DFT results

compound, symmetry, system, method, calculated electronic band gap [eV], observed
intermetallic Li3PrBi2, P-3m1, -, PBEsol+SOC, 0.00, -
Ti3Se4 (titanium selenide), C2/m, at a pressure of 6 GPa, TM, 0.00, "Ti3Se4 (C2/m) at ambient pressure: band gap 0 eV (metallic, no gap)"